AlAs (P42/mnm) was studied in PET-OMAD-S (machine-learned potential), where its E_f equals -0.36 eV atom⁻¹. In experiments on AlAs (F-43m), the formation enthalpy is -27.8 kcal/mol (298 K). Within SevenNet-0 (machine-learned potential), AgLaSn intermetallic (P63/mmc) is found to have an E_f of -0.64 eV atom⁻¹. Within MACE-MPA-0 (machine-learned potential), CaAg2 intermetallic (Imma) is found to have an E_f of -0.31 eV atom⁻¹. Measurements on it find a formation enthalpy of -72 kJ/mol (by solution calorimetry). Within MACE-MPA-0 (machine-learned potential), TaAlCu4 (F-43m) is found to have an E_f of 0.04 eV atom⁻¹.